LaPd2Ge2 (I4/mmm, No. 139) / r²SCAN / lattice constant a: 4.384 Å / lattice constant c: 10.13 Å / density: 8.479 g/cm³ / mean distance to the nearest neighbour: 2.688 Å / shortest distance from La to its first shell of neighbours: 3.344 Å / longest distance from La to its first shell of neighbours: 3.349 Å [experiment: a = 4.338, c = 10.063 Å (CeAl2Ga2 type)]
Sr2Ni2GeO7 (P2_1, No. 4) / PBE+U / lattice constant a: 5.377 Å / lattice constant b: 8.142 Å / lattice constant c: 8.147 Å / β of the conventional cell: 90.50 °
Sr2MgGe2O7 melilite, [001] axis strained uniaxially by +1% / r²SCAN / lattice constant a: 8.161 Å / lattice constant c: 5.378 Å / density: 4.235 g/cm³ / mean distance to the nearest neighbour: 1.904 Å / shortest distance from O to its first shell of neighbours: 1.733 Å / longest distance from O to its first shell of neighbours: 1.937 Å
ordered HfS1.2Se0.8 (P3m1, No. 156), -1% (0001) biaxial strain / PBE+D3(BJ) / lattice constant a: 3.613 Å / lattice constant c: 29.51 Å / density: 6.971 g/cm³ / mean distance to the nearest neighbour: 2.576 Å / shortest distance from S to its first shell of neighbours: 2.529 Å / longest distance from S to its first shell of neighbours: 2.544 Å
LaCr7O12 (C2/m, No. 12) / PBE+U / lattice constant a: 10.54 Å / lattice constant b: 7.526 Å / lattice constant c: 7.515 Å / β of the conventional cell: 134.3 °
YPb2TaO6 (P4/mmm, No. 123) / PBE / lattice constant a: 4.219 Å / lattice constant c: 8.434 Å / density: 8.629 g/cm³ / mean distance to the nearest neighbour: 2.205 Å / shortest distance from Ta to its first shell of neighbours: 1.944 Å / longest distance from Ta to its first shell of neighbours: 2.110 Å
Sn5SbAs6 (Cm, No. 8) / PBE / lattice constant a: 7.304 Å / lattice constant b: 12.05 Å / lattice constant c: 7.868 Å / density: 6.157 g/cm³ / mean distance to the nearest neighbour: 2.708 Å / β of the conventional cell: 114.9 °
Ba2TiRuO6 (P4/mmm), -1% biaxial strain in the (001) plane / PBEsol / lattice constant a: 3.923 Å / lattice constant c: 8.045 Å / density: 6.967 g/cm³ / mean distance to the nearest neighbour: 2.129 Å / shortest distance from Ti to its first shell of neighbours: 1.962 Å / longest distance from Ti to its first shell of neighbours: 1.985 Å
InSbSe3 (R3m, No. 160), -1.5% (0001) biaxial strain / r2SCAN+D3(BJ) / lattice constant a: 3.941 Å / lattice constant c: 28.82 Å / density: 6.084 g/cm³ / mean distance to the nearest neighbour: 2.741 Å / shortest distance from In to its first shell of neighbours: 2.651 Å / longest distance from In to its first shell of neighbours: 2.891 Å [experiment: unstrained InSbSe3 (α, orthorhombic): density 6.11 g/cm³ (calculated from lattice parameters)]
Au2In6Sn (P-3m1, No. 164), +2.4% (0001) biaxial strain / r²SCAN / lattice constant a: 4.812 Å / lattice constant c: 23.93 Å / density: 8.313 g/cm³ / mean distance to the nearest neighbour: 2.886 Å / shortest distance from Sn to its first shell of neighbours: 3.045 Å / strain normal to the (0001) plane: -1.591 %
ordered GaP0.25As0.75 (Amm2, No. 38), [100] axis strained uniaxially by +1.2% / PBE / lattice constant a: 4.069 Å / lattice constant b: 8.041 Å / lattice constant c: 11.31 Å / density: 4.798 g/cm³ / mean distance to the nearest neighbour: 2.442 Å / shortest distance from P to its first shell of neighbours: 2.411 Å
tetragonal calcium acetylide / r²SCAN / lattice constant a: 3.873 Å / lattice constant c: 6.406 Å / density: 2.216 g/cm³ / mean distance to the nearest neighbour: 1.695 Å [experiment: a = 3.89, c = 6.38 Å, density 2.22 g/cm³ (specific gravity)]
MgEuAg (Pnma, No. 62) / PBE+U / lattice constant a: 7.762 Å / lattice constant b: 4.741 Å / lattice constant c: 8.934 Å [experiment: a = 7.774, b = 4.63, c = 8.988 Å (X-ray diffraction, on the paper's own axes)]
ordered Mg0.75Zn0.25O (P2/m, No. 10) / PBE / lattice constant a: 5.232 Å / lattice constant b: 3.024 Å / lattice constant c: 10.02 Å / density: 4.302 g/cm³ / mean distance to the nearest neighbour: 2.126 Å / β of the conventional cell: 100.1 °
CaY2CrO6 (R-3), -2% biaxial strain in the (0001) plane / PBEsol / lattice constant a: 5.569 Å / lattice constant c: 13.51 Å / density: 5.023 g/cm³ / mean distance to the nearest neighbour: 1.994 Å / shortest distance from Cr to its first shell of neighbours: 1.904 Å / longest distance from Cr to its first shell of neighbours: 1.904 Å
Hf3Ti3C4 (P3m1), at 8 GPa / r²SCAN / lattice constant a: 3.141 Å / lattice constant c: 15.44 Å / density: 9.154 g/cm³ / mean distance to the nearest neighbour: 2.140 Å / shortest distance from Hf to its first shell of neighbours: 2.170 Å / longest distance from Hf to its first shell of neighbours: 2.299 Å
SrCrMnO4 (Pmmn, No. 59) / PBE+U / lattice constant a: 6.169 Å / lattice constant b: 11.79 Å / lattice constant c: 5.143 Å
Hf5NbC6 (C2/m, No. 12), +1.2% (001) biaxial strain / r²SCAN / lattice constant a: 5.705 Å / lattice constant b: 9.886 Å / lattice constant c: 5.618 Å / density: 11.78 g/cm³ / mean distance to the nearest neighbour: 2.300 Å / shortest distance from Hf to its first shell of neighbours: 2.313 Å
GeSb2Te4 (GST124) (I-4m2, No. 119) / PBEsol / lattice constant a: 6.002 Å / lattice constant c: 11.85 Å / density: 6.431 g/cm³ / mean distance to the nearest neighbour: 2.961 Å [experiment: GeSb2Te4 (stable, layered, R-3m): density 6.467 g/cm³ (calculated from lattice parameters)]
GeBi4Te7 (P-3m1, No. 164), external pressure of 2 GPa / rVV10 / lattice constant a: 4.397 Å / lattice constant c: 23.74 Å / density: 7.526 g/cm³ / mean distance to the nearest neighbour: 3.091 Å / shortest distance from Te to its first shell of neighbours: 3.032 Å / longest distance from Te to its first shell of neighbours: 3.282 Å [experiment: GeBi4Te7 (P-3m1) at ambient pressure: a = 4.348, c = 23.92 Å; GeBi4Te7 (trigonal, P-3m1) at ambient pressure: density 7.638 g/cm³ (from X-ray cell)]
ordered Hf0.75Zr0.25N (Pm-3m, No. 221) / PBE / lattice constant a: 4.550 Å / density: 12.04 g/cm³ / mean distance to the nearest neighbour: 2.275 Å
La2Ru6InSi3 (Pmm2, No. 25), [001] axis strained uniaxially by -3% / PBEsol / lattice constant a: 3.764 Å / lattice constant b: 5.632 Å / lattice constant c: 9.725 Å / density: 8.727 g/cm³ / mean distance to the nearest neighbour: 2.569 Å / shortest distance from La to its first shell of neighbours: 3.079 Å
ordered Sc0.5In0.5N (Pmm2, No. 25), +1.5% (001) biaxial strain / PBEsol / lattice constant a: 3.286 Å / lattice constant b: 4.655 Å / lattice constant c: 9.543 Å / density: 6.409 g/cm³ / mean distance to the nearest neighbour: 2.262 Å / shortest distance from N to its first shell of neighbours: 2.211 Å
MoSSe (P-6m2), -0.8% biaxial strain in the (0001) plane / PBE+D3(BJ) / lattice constant a: 3.185 Å / lattice constant c: 12.44 Å / density: 6.293 g/cm³ / mean distance to the nearest neighbour: 2.459 Å / shortest distance from Mo to its first shell of neighbours: 2.407 Å / longest distance from Mo to its first shell of neighbours: 2.511 Å
PbTiO3 (Amm2), -3% biaxial strain in the (100) plane / PBE / lattice constant a: 3.999 Å / lattice constant b: 5.528 Å / lattice constant c: 5.690 Å / density: 8.003 g/cm³ / mean distance to the nearest neighbour: 1.999 Å / shortest distance from Pb to its first shell of neighbours: 2.460 Å [experiment: unstrained PbTiO3 (P4mm): density 7.9 g/cm³ (single crystal)]
In2AuSb3 (Cm, No. 8), atomic ordering with Imm2 symmetry / PBEsol / lattice constant a: 7.623 Å / lattice constant b: 13.92 Å / lattice constant c: 4.595 Å / density: 6.739 g/cm³ / mean distance to the nearest neighbour: 2.708 Å
Ba2LaCu3O7 (Pmmm) / PBEsol / lattice constant a: 3.869 Å / lattice constant b: 3.916 Å / lattice constant c: 11.67 Å / density: 6.726 g/cm³ / mean distance to the nearest neighbour: 2.100 Å [experiment: a = 3.897, b = 3.934, c = 11.791 Å (X-ray powder diffraction, on the paper's own axes)]
ordered LiTa0.5Nb0.5O3 (R3, No. 146), [1-100] axis strained uniaxially by +2.4% / PBEsol / lattice constant a: 5.225 Å / lattice constant c: 13.72 Å / density: 5.978 g/cm³ / mean distance to the nearest neighbour: 1.932 Å / shortest distance from Li to its first shell of neighbours: 2.039 Å / longest distance from Li to its first shell of neighbours: 2.322 Å
AlBiFe2O6 (R3, No. 146), external pressure of 3 GPa / PBE / lattice constant a: 5.233 Å / lattice constant c: 13.99 Å / density: 6.660 g/cm³ / mean distance to the nearest neighbour: 1.974 Å / mean distance from the Al site to its 6 nearest neighbours: 1.952 Å
CaMn2As2O10 (Fddd) / PBE+U / lattice constant a: 7.473 Å / lattice constant b: 11.72 Å / lattice constant c: 16.95 Å
Zn6S3SeTe2 (P3m1, No. 156), -0.8% (0001) biaxial strain / PBEsol / lattice constant a: 3.954 Å / lattice constant c: 19.76 Å / density: 5.104 g/cm³ / mean distance to the nearest neighbour: 2.385 Å / shortest distance from Se to its first shell of neighbours: 2.420 Å / longest distance from Se to its first shell of neighbours: 2.435 Å
CaMgB8 (Pmn2_1, No. 31) / PBE / lattice constant a: 4.392 Å / lattice constant b: 5.415 Å / lattice constant c: 7.924 Å / density: 2.659 g/cm³ / mean distance to the nearest neighbour: 1.876 Å / shortest distance from B to its first shell of neighbours: 1.687 Å